Simulation summary

yellow thallium monoiodide | PBEsol | volume per atom 37.0 Å3/atom; vs experimental value: volume = 38.86 Å³/atom (diffraction)
In2AlAs3 (space group P3m1) | r²SCAN | volume per atom 26.5 Å3/atom
VNbC (space group I-4m2) | PET-MAD-S 1.6 (machine-learned potential) | volume per atom 12.8 Å3/atom
2H-germanium carbide, at 1.5 GPa | PET-OMAD-S+D3(BJ) (machine-learned potential) | volume per atom 11.6 Å3/atom
zinc-blende GaAs (space group F-43m) | PET-MAD-S 1.6 (machine-learned potential) | volume per atom 22.8 Å3/atom; vs experimental value: volume = 22.59 Å³/atom (diffraction)
AlPO4 (aluminium orthophosphate) (space group I-4) | vdW-DF-C09 (remark: doubtful: it relaxed to a cell whose proportions differ from the given one's by over 8%) | volume per atom 13.4 Å3/atom; vs experimental value: AlPO4 (P3221): volume = 12.88 Å³/atom (298 K, diffraction)
NbO (space group Pm-3m), at 3 GPa | PET-OMAD-S (machine-learned potential) | volume per atom 12.1 Å3/atom; vs experimental value: NbO (Pm-3m) at ambient pressure: volume = 12.44 Å³/atom (diffraction)
Cu3Rh (space group Pm-3m) | PBEsol | volume per atom 12.0 Å3/atom
B2 MgAg (space group Pm-3m), +3% biaxial strain parallel to (001) | PET-MAD-S 1.6 (machine-learned potential) | volume per atom 18.4 Å3/atom; vs experimental value: unstrained MgAg (Pm-3m): volume = 18.16 Å³/atom (diffraction)
CV2 (space group P-3m1) | LDA | volume per atom 10.4 Å3/atom; vs experimental value: CV2 (Pbcn): volume = 10.99 Å³/atom (diffraction)
B2 RuAl (space group Pm-3m) | r²SCAN | volume per atom 13.3 Å3/atom; vs experimental value: volume = 13.39 Å³/atom (diffraction)
L12 LiAl3 | PBEsol | volume per atom 16.0 Å3/atom